Calculated properties

compound	symmetry	system	theory	remark	magnetic moment per atom [Bohr magnetons per atom]	measured
CrIr3	P2/m	-	LDA	not the ground state	0.00	-
Mg2YFe2	I4/mmm	-	LDA	-	0.61	-
TiRhNi2	I4/mmm	in the TiRhCu2 lattice	r2SCAN	-	0.29	-
FePt2Zn	P4/mmm	-	LDA (VWN)	-	0.85	-
ZrVO4	Pc	-	r2SCAN	-	0.17	-
CrCuTe4	P2/m	-3% biaxial strain in the (100) plane	HSEsol	-	0.50	-
MgMoF6	R-3	-	HSE06	-	0.25	-
MgFeGa	I4mm	-	HSE06	not the ground state	0.84	-
TaNbMn	Imma	-	HISS	doubtful: the cell isn't fully relaxed	0.78	-
ZrCo4Sn	F-43m	-	LDA	-	0.63	-
Mn2Co3Al	Cmmm	+2.25% biaxial strain in the (100) plane	WC	-	1.34	-
Mn2AlB2 MAB phase	Cmmm	-2% uniaxial deformation along [100]	r2SCAN	-	0.19	-
GdCuMnGe2	I-4m2	-2.4% biaxial strain in the (100) plane	PBEsol	-	2.02	-
stannite CuMn2InSe4	-	biaxial ε_∥ = -2.25%, (001) plane	AM05	-	0.00	-
ilmenite NiTiO3	-	-	rVV10+U+SOC	not the ground state	0.40	saturation moment per atom 0.446 μB (in a saturating field, 1.5 K, pulsed-field magnetisation)
Ni10SnSi	C2/m	-	PBEsol	-	0.12	-
Cu2CoSnSe4	I-42m	-	LDA	-	0.00	-
V2SSeTe2	P3m1	-	LDA	-	0.10	-
wurtzite MnO	P63mc	-	HISS	not the ground state	2.50	-
NdPdGa6	P4/mmm	-	PBEsol	-	0.44	-
Ba2SrMn2O8	R-3m	biaxial ε_∥ = -0.75%, (0001) plane	HSE12	-	0.31	-
PdCo8	I4/mmm	-	HSE06	doubtful: it relaxed to a cell whose proportions differ from the given one's by over 8%	1.82	-
NbMoCo6	P4/mmm	-	LDA	-	0.38	-
CuAgMnSiTe4	I-4	-	r2SCAN	-	0.62	-